## MgTe in #225, relaxed from P3221
AM05 results
average volume per atom: 26 A^3/atom
expt.: MgTe (P63mc): volume 33.00 Å³/atom (diffraction)

## spinel Al$_{2}$CdO$_{4}$, +1.6% axial strain along [001] at fixed cross-section
DFT-LDA results
electron effective mass: 0.31 m₀